Calculated properties

[DFT (r2SCAN)] SrMn₃HfN₅ (space group #160) (remark: the magnetic order is undecided): maximum magnetic moment on an individual atom = 3.12 Bohr magnetons, magnetization = 0.00 T, abs((N_↑ − N_↓)/(N_↑ + N_↓)) at EF = 0.00 %
[DFT (r2SCAN)] Zr₃Cu₅ (space group #4) (remark: the magnetic order is undecided): magnetization M = 0.04 Bohr magnetons per atom
[DFT (r2SCAN)] wurtzite magnesium selenide: ΔE (rock salt − this phase) = 11 meV atom⁻¹
[r2SCAN+rVV10] MgSbTe (space group P4/mmm): formation energy per atom = -0.44 eV/atom
[r2SCAN+U] RbMoO₂ (space group #166): modulus of rigidity (G) = 58 GPa, modulus of elasticity = 148 GPa
[r2SCAN+rVV10] Al₂HfTe₅ (space group #12): magnetization M = 0.00 Bohr magnetons per atom
[r2SCAN+U] Fe15ScO24 (space group R-3): formation energy per atom = -1.80 eV/atom
[DFT (r2SCAN)] Ba₂SrAl₂N₄ (space group #15): cell volume per atom = 16.5 Å³/atom
[DFT-PBEsol] ScNi2Pd4 (space group Cmmm), (151) surface: E_surf = 1.93 J/m²
[r2SCAN+U, by a search for non-collinear orders] Fe₃CrO₆ (space group #206): net moment μ_net with unconstrained spin directions = 0.00 μB per formula unit
[r2SCAN+rVV10] FeGa₃O₆ (space group #15): maximum magnetic moment on an individual atom = 3.92 Bohr magnetons, magnetization = 0.00 T, energetic preference for ferromagnetism over the lowest-lying alternative ordering = -8 meV per magnetic atom
[DFT (r2SCAN)] ZrTi₂Fe₂Rh₃Sn₃ (space group #156): modulus of rigidity (G) = 60 GPa, modulus of elasticity = 158 GPa
[DFT (r2SCAN)] Mn₄N₃ (space group #123): magnetization M = 0.01 Bohr magnetons per atom
[r2SCAN+rVV10] KNa2CdBiO (space group Cmcm): magnetization M = 0.00 Bohr magnetons per atom
[DFT (r2SCAN)] Zr4AlGe (space group I422), no spin: formation energy per atom = -0.60 eV/atom
[hybrid DFT (HSE06)] Ca₂SBr₂ (space group #164): computed Eg^dir = 5.30 eV
[r2SCAN+rVV10] Co₂GaTaS₆ (space group #11): magnetization M = 0.00 Bohr magnetons per atom
[DFT (r2SCAN)] Mn₃Si₈B₄₈ (space group #6): D_calc = 2.72 g/cc, decomposition energy (negative if stable) = 27 meV atom⁻¹, cohesion energy = 5.89 eV/atom, density of states at the Fermi level = 0.12 per eV per atom
[DFT (r2SCAN)] Li₂Cu₄AlAsCl (space group #129): formation energy per atom = -0.68 eV/atom
[r2SCAN+U] MnIr₂O₅ (space group #12) (remark: the magnetic order is undecided): maximum magnetic moment on an individual atom = 3.95 Bohr magnetons, magnetization = 0.47 T, abs((N_↑ − N_↓)/(N_↑ + N_↓)) at EF = 33 %, energetic preference for ferromagnetism over the lowest-lying alternative ordering = 2 meV per magnetic atom
[HSE06, with r2SCAN's spin-orbit correction and a shift set by hand] Ba₂Sr₂BiSbTe (space group #19), light: sun, lifetime: 1, gap: HSE06, bands: semilocal, shift: 0.4 (remark: with an input set by hand): computed energy gap of the cell's light-absorbing material = 1.81 eV
[r2SCAN+U+rVV10] Ni₂W₃Cl₁₄ (space group #2): formation energy per atom = -1.01 eV/atom
[r2SCAN+rVV10] FeIn₂Te₄ (space group #8) (remark: the magnetic order is undecided): maximum magnetic moment on an individual atom = 3.33 Bohr magnetons, magnetization = 0.07 T, energetic preference for ferromagnetism over the lowest-lying alternative ordering = -126 meV per magnetic atom
[DFT (r2SCAN)] cubic CaSiO3 perovskite (space group Pm-3m): cell volume per atom = 9.1 Å³/atom; vs experimental value: CaSiO3 (P-1): volume 12.56 Å³/atom (diffraction)
[HSE06+D3] C₂N₄Cl₂ (space group #14): magnetization M = 0.00 Bohr magnetons per atom
[r2SCAN+rVV10] Li₃In₃Sn₅ (space group #111): D_calc = 5.37 g/cc, decomposition energy (negative if stable) = 27 meV atom⁻¹, cohesion energy = 2.93 eV/atom, density of states at the Fermi level = 0.06 per eV per atom
[r2SCAN+rVV10] Sr₂Ag₂BiAs (space group #59), (1 1 0) facet: E_surf = 0.82 J/m²
[r2SCAN+D4] C₁₆H₂O₆N₁₆Se₁₈S₂ (space group #2): D_calc = 3.10 g/cc, decomposition energy (negative if stable) = 433 meV atom⁻¹
[DFT (r2SCAN)] CoSi (space group P21/c): formation energy per atom = -0.46 eV/atom; vs experimental value: CoSi (P213): formation enthalpy -100 kJ/mol (298 K)
[DFT (r2SCAN)] Al₂IrO₆ (space group #5): formation energy per atom = -2.07 eV/atom
[DFT (r2SCAN)] Cu₂Be₂GeO₅ (space group #72): formation energy per atom = -1.80 eV/atom
[r2SCAN+U] BaLaFeMoO₆ (space group #38): magnetization M = 0.00 Bohr magnetons per atom